Calculated properties

r²SCAN predicts that CsPtH2 in Cmcm has a ρ_calc of 6.158 g/cm³, a mean nearest-neighbour distance of 2.057 Å, a cell parameter a of 5.744 Å, a unit-cell parameter b of 11.60 Å, a unit cell dimension c of 5.341 Å and an avg. NN distance at the Cs site (8 neighbors) of 3.273 Å.
LDA gives SnHgAgCuSe4 in I-4 a bulk modulus K of 63 GPa.
r2SCAN+D3(BJ)+SOC gives AlAuSiSe4 in I-4 a volume per atom of 23.6 Å^3/atom.
PET-MAD-S 1.6 (machine-learned potential) gives GaSb in Pa-3 (remark: metallic, and in good metals electrons carry most of the heat; the lattice part leaves out scattering by electrons, so may be too high) a Tr(κ_L)/3 at 300 K of 11.62 W m⁻¹ K⁻¹ and a lattice thermal conductivity (κ_xx + κ_yy + κ_zz)/3 at 300 K with one isotope per element of 11.72 W m⁻¹ K⁻¹. As measured, GaSb (zincblende, F-43m) has a thermal conductivity of 0.33 W/(cm K).
HISS gives Pt5YAs in P4/mmm a DOS within ~0.2 eV of E_F of 0.189 states/eV per atom.
HSE06 gives TiW2SiC4 in P3m1 (under biaxial strain of +1% in the (0001) plane) a calculated band gap of 0.00 eV.
HSE06+D3(BJ) gives In4Se3S in R3m (uniaxial strain ∥ [11-20]: -0.5%) a calculated band gap of 1.28 eV.
PBEsol gives Pb2HfGeO8 in Cmm2 a polycrystalline shear modulus in the Voigt-Reuss-Hill approximation of 75.70 GPa, an isotropic Young's modulus in the Voigt–Reuss–Hill (VRH) scheme of 198.6 GPa, a Voigt-Reuss-Hill Poisson ratio ν_VRH of 0.312, a polycrystalline longitudinal sound velocity of 5.601 km s⁻¹ and a polycrystalline shear wave velocity of 2.929 km s⁻¹.
HSE12s predicts that CuBiS2 in I-42d has a volume per atom of 24.8 Å^3/atom. Experimentally, CuBiS2 (Pnma) has a volume of 21.81 Å³/atom (diffraction).
TASK gives AgCdAlS3 in Cm a calculated minimum direct energy gap of 2.460 eV.
PET-OMat-S (machine-learned potential) predicts that CuNi2Y2 in Immm has a volume per atom of 18.0 Å^3/atom.
PET-OMAD-S (machine-learned potential) predicts that RuTaWV in F-43m has a bulk modulus K of 245 GPa.